Computed values

crystal, symmetry, system, experimental value, functional, result
Ag1 F6 Ru1, "R3̄, #148", -, -, r²SCAN+rVV10, volume 14 Å³ per atom
Hg2 Mg1 Se3, "Imm2, #44", -, -, r²SCAN+rVV10, shear modulus 14 GPa; Young's modulus 38 GPa
Cr1 Na1 Se2, "R3̄m, #166", -, "ordered moment 2.3 μB (for Cr, neutron diffraction), saturation moment per atom 0.75 μB (single crystal, in a saturating field, 2 K, SQUID magnetometry)", DFT-PBE, largest atomic moment 2.88 μB; magnetisation 0.41 T; lead of parallel spins over the best other order 0.0 meV per magnetic atom
triiron silicide, "P6₃/mmc, #194", -, Fe3Si (Fm-3m): saturation moment per atom 1.2 μB (saturation magnetization), DFT-r2SCAN, net magnetic moment 1.8 μB per atom
As1 Cs3 Li3 Sb1, "R3m, #160", -, -, DFT-r2SCAN, formation energy -0.6 eV per atom
Ag1 Br6 Cs2 Fe1, "P3̄m1, #164", -, -, r²SCAN+rVV10, density 4.76 g/cm³; energy above competing phases 13 meV/atom; cohesive energy 3.09 eV/atom
C5 Hf1 Ho1 Ta3, "Cm, #8", -, -, DFT-PBE, volume 12 Å³ per atom
Tl2Ag3InTe4, Pmn21, -, -, r²SCAN+rVV10, shear modulus 14 GPa; Young's modulus 36 GPa
LaB3O6, R3, -, "LaB3O6 (monoclinic, C2/c): density 4.18 g/cm³ (single crystal)", DFT-r2SCAN, density 5.08 g/cm³; energy above competing phases 25 meV/atom; cohesive energy 6.91 eV/atom
Be1 Li1 Sb1, "P6₃mc, #186", -, -, r²SCANh, formation energy -0.4 eV per atom
stannous iodide, "Pnma, #62", -, -, r²SCAN+rVV10, volume 39 Å³ per atom
leningradite PbCu₃V₂O₈Cl₂, -, -, -, DFT-r2SCAN, largest atomic moment 0.67 μB; magnetisation 0.00 T; lead of parallel spins over the best other order -11 meV per magnetic atom
F3 Rb1, "R3̄m, #166", -, -, B3LYP, calculated least direct gap 4.77 eV; density 2.32 g/cm³
Ba2 Fe3 Na1 O7, "R3, #146", -, -, DFT-r2SCAN, volume 16 Å³ per atom
Cu1 Li1 Mn2 P2, "P4̄m2, #115", transition: Néel, -, "r²SCAN fit to orders, mean field", mean-field Néel temperature by the fit to orders 1426 K
Lu1 Mg3 Pt3 Sn2, "Amm2, #38", -, -, DFT-PBE, density 9.84 g/cm³; energy above competing phases 55 meV/atom; cohesive energy 4.26 eV/atom; states at Fermi level 0.47 per eV per atom